Task: estimate the DFT-PBE result for the (001) face of W2Al (Fmmm) (13.1 Å thick).
Answer: N(E) within ~0.2 eV of EF 0.834 states/eV per atom

Q: What does DFT (LDA) give for nitrogen-site carbon (C(N)) (site 3 of 3) in Sc5GaN6 (P-3m1) (16.7% C doping)?
A: The unit cell dimension a is 3.127 Å, the lattice parameter c is 15.35 Å, the mean distance between the dopant and its 6 nearest neighbours is 2.230 Å and the ΔV/V (per-atom volumes) is 1.960 %.

Task: estimate the DFT-r2SCAN result for a neutral oxygen vacancy (V(O)) (next to 2 Hf and 1 Sn) in SnHfO4 (I41md) (24-atom supercell).
Answer: average outward displacement of the defect's nearest neighbors -0.053 Å and displacement d_max of the most displaced host atom 0.683 Å

Q: What does PET-OMAD-S (machine-learned potential) give for the (100) surface of Au3In (Pmmn) (4.7 Å film)?
A: The specific surface energy is 0.78 J m-2.

Q: What does DFT-r2SCAN give for Sn4SeSO6 (R3m)?
A: The electron effective mass is 0.29 m_0.

Q: What does DFT-PBE give for HfN (P63/mmc)?
A: The cell volume per atom is 11.8 Å³/atom.
In the lab, HfN (Fm-3m) shows a volume of 11.53 Å³/atom (diffraction).

Task: estimate the HSEsol result for the (100) face of ordered GaAs0.4Sb0.6 (Imm2) (6.3 Å thick).
Answer: conduction band minimum below the vacuum level 4.56 eV

Task: estimate the LAK result for PbSn3SSe2Te (Pmmm).
Answer: cell volume per atom 30.4 Å³/atom

Task: estimate the DFT-HSE06 result for a neutral oxygen vacancy (V(O)) in TiGeO4 (I41/a) (24-atom supercell).
Answer: computed largest Eg near the Fermi energy 2.508 eV and computed HOMO-LUMO gap 2.508 eV

Q: What does DFT-PBEsol give for TaSi4C5 (P3m1)?
A: The unit cell dimension a is 3.134 Å and the lattice parameter c is 13.06 Å.

Task: estimate the DFT (LDA) result for an ultrathin sheet of 1T-SnSe2 (number of layers: 2).
Answer: conduction band minimum below the vacuum level 5.51 eV
Measurements on SnSe2 (P-3m1) find an electron affinity of 5.18 eV (n-type).

Task: estimate the DFT-PBE result for neutral antisite arsenic on the phosphorus sublattice (As(P)) (site 2 of 3) in Ga6P5As (Pmm2) (24-atom supercell).
Answer: average outward displacement of the defect's nearest neighbors 0.064 Å and displacement d_max of the most displaced host atom 0.070 Å

Q: What does DFT-PBEsol give for GeSi2N4 (Pm)?
A: The unit cell dimension a is 7.739 Å, the unit-cell edge length b is 2.967 Å, the lattice parameter c is 7.768 Å, the theoretical density is 3.961 g/cm3, the mean NN distance is 1.749 Å and the conventional unit cell angle β is 119.7 degrees.

Task: estimate the r2SCAN+D3(BJ) result for ordered Sn0.5Ge0.5Se1.5S0.5 (Pm) (remark: doubtful: it includes the strain energy of another functional's geometry).
Answer: alloy formation enthalpy from the P2/m parent compounds SnGeSe4 and SnGeS4 12.56 meV/atom

Task: estimate the DFT-PBEsol result for a neutral Cr vacancy in C15 NbCr2 (Fd-3m) (24-atom cell, Cr-rich).
Answer: formation energy E_f 2.76 eV

Q: What does DFT-PBE give for the (11-20) face of Hf4N3 (R3m) (4.8 Å thick)?
A: The mean NN distance is 2.106 Å, the film thickness (nucleus to nucleus) is 3.192 Å and the separation of the closest pair of atoms is 2.006 Å.

Q: What does TPSS give for the (11-20) face of SnNaP (P63mc) (3.9 Å thick)?
A: The VBM depth below vacuum is 3.80 eV.

Q: What does PBE0 give for HfZrTi2O8 (Pm)?
A: The computed electronic band gap is 5.12 eV.

Q: What does DFT (LDA) give for the (100) face of lautite (CuAsS) (Pnma) (11.3 Å thick)?
A: The computed smallest direct gap is 0.283 eV.

Q: What does DFT-PBE give for a neutral O vacancy (site 2 of 3) in LaYAl2O6 (Imm2) (60-atom cell)?
A: The displacement d_max of the most displaced host atom is 0.042 Å.

Q: What does PBE+D3(BJ) give for ordered Hf0.5Zr0.375Ti0.125S2 (P-3m1)?
A: The electron effective mass is 0.59 m_0.

Q: What does PBE+D3 give for the (010) face of ordered Hg0.4Zn0.6Se0.2Te0.8 (Imm2) (6.5 Å thick)?
A: The VBM depth below vacuum is 4.82 eV.

Task: estimate the Stillinger-Weber (force field) result for CdHgTe2 (R3m).
Answer: cell volume per atom 33.8 Å³/atom

Q: What does DFT-r2SCAN give for hexagonal ZnS?
A: The unit cell dimension a is 3.804 Å, the lattice parameter c is 6.245 Å, the theoretical density is 4.134 g/cm3, the mean NN distance is 2.333 Å and the separation of the closest pair of atoms is 2.333 Å.
In experiments on ZnS (P63mc), a = 3.82, c = 6.26 Å (wurtzite, 300 K) and the density is 4.09 g/cm³ (wurtzite 2H, X-ray density).

Task: estimate the AM05 result for Li2Si2O5 (Ccc2).
Answer: computed electronic band gap 5.49 eV

Task: estimate the HSE06@PBE result for the (111) face of diamond cubic Si (H-passivated thin film, t = 9.4 Å).
Answer: conduction band minimum below the vacuum level 3.41 eV

Q: What does DFT-HSE06 give for V substituting for Mo in a sheet of WMoS4 (under +2% of biaxial strain in its plane, 25% V)?
A: The computed HOMO-LUMO gap is 0.625 eV.

Task: estimate the DFT-r2SCAN result for Ag2Mg4Ga2Se7S (Pm).
Answer: direction-averaged hole mass mh (harmonic mean) 0.681 m_0 and alloy formation enthalpy from the Pmn21 parent compounds AgMg2GaS4 and AgMg2GaSe4 0.894 meV/atom

Q: What does DFT-PBE give for the (11-20) face of GaHgScO4 (R3m) (5.0 Å thick)?
A: The conduction band minimum below the vacuum level is 3.81 eV.

Task: estimate the PET-OMat-S (machine-learned potential) result for a neutral arsenic vacancy (V(As)) in CuPt-ordered GaP0.5As0.5 (28-site supercell, all Δμ = 0 relative to the elemental phases).
Answer: formation energy E_f 2.20 eV

Q: What does vdW-DF give for the (100) face of VTaO4 (Cmmm) (6.6 Å thick)?
A: The N(E) within ~0.2 eV of EF is 0.278 states/eV per atom, the electron spin polarization in an energy window around EF is 43.88 % and the maximum site-projected spin moment is 1.506 μB.

Task: estimate the MACE-MPA-0 (machine-learned potential) result for the (001) face of ReAgO4 (I41/a) (5.8 Å thick).
Answer: specific surface energy 0.21 J m-2